First-principles data

Sn2NiCu3Ag2 in Pm, monoclinic, uniaxial strain ε = +2% along [001] / r2SCAN / density of states within about 0.2 eV of the Fermi level 0.337 states/eV per atom
Na3SbSeS3 in R3m, rhombohedral / LDA / hole mass (harmonic mean over directions) 0.875 m_e
1T-HfSe2 in P-3m1 / GW (G0W0 from LDA) / theoretical band gap 0.8 eV [measured: band gap = 1.13 eV (1T octahedral layered)]
NiTiSi4 in F222, orthorhombic, P = 20 GPa / PBE / density of states within about 0.2 eV of the Fermi level 0.544 states/eV per atom
1T-VTe2 in P-3m1 / PBEsol (remark: without LO-TO splitting) / highest zone-center phonon frequency 292 cm⁻¹
AlRuBi2O6 in R-3, rhombohedral / MACE-MPA-0 (machine-learned potential) / lowest optical phonon at the zone centre (negative if imaginary) 87.29 cm⁻¹
calcite-type VBO3, +0.5% biaxial strain parallel to (0001) / PBE / net magnetic moment 0.4 μB per atom [measured: unstrained VBO3 (R-3c): net moment = 0.362 μB/atom (from static magnetisation)]
Co6GeSi5 in Pmm2, orthorhombic, -2.25% uniaxial deformation along [001], cell otherwise fixed / CHGNet 0.3.0 (machine-learned potential) (remark: doubtful: it relaxed to a cell whose proportions differ from the given one's by over 8%) / energy relative to the unstrained cell 1.346 meV/atom / uniaxial stress, positive in tension -1.944 GPa
η2-CuAl, initial space group P-1 / PBEsol / shortest distance from Cu to another atom 2.377 Å
ScYO3 in R3c, rhombohedral / PBEsol (remark: doubtful) / mean electron effective mass 1.06 electron masses
TaN in P63mc / PET-MAD-S 1.6 (machine-learned potential) / lowest optical phonon at the zone centre (negative if imaginary) 112.0 cm⁻¹
NbTiZrN3 in Imm2, orthorhombic, uniaxial strain ε = -2.25% along [100] / PBE / volume 11 Å³ per atom
In6Se5S, 2D sheet, +2% uniaxial strain along the shortest lattice vector / PBEsol (remark: doubtful) / hole mass (harmonic mean over directions) 3.673 m_e
NdGa3 in Pm-3m, -0.8% biaxial strain in the (001) plane / r2SCAN+rVV10 (remark: doubtful: differences from other cells or methods may come from unequal k-meshes, smearings or other settings) / largest spin moment on one atom 3.060 μB
RuO4 in C2/c, monoclinic, P = 2 GPa / r2SCAN+D3(BJ) / volume 13 Å³ per atom
Pt3FeCo4 in I4/mmm, tetragonal / EAM (force field) / shear modulus (Hill average) 53.43 GPa / Young's modulus (Hill average) 147.5 GPa / elastic constant C11 302.0 GPa / elastic constant C12 136.3 GPa / elastic constant C13 191.9 GPa / elastic constant C33 216.6 GPa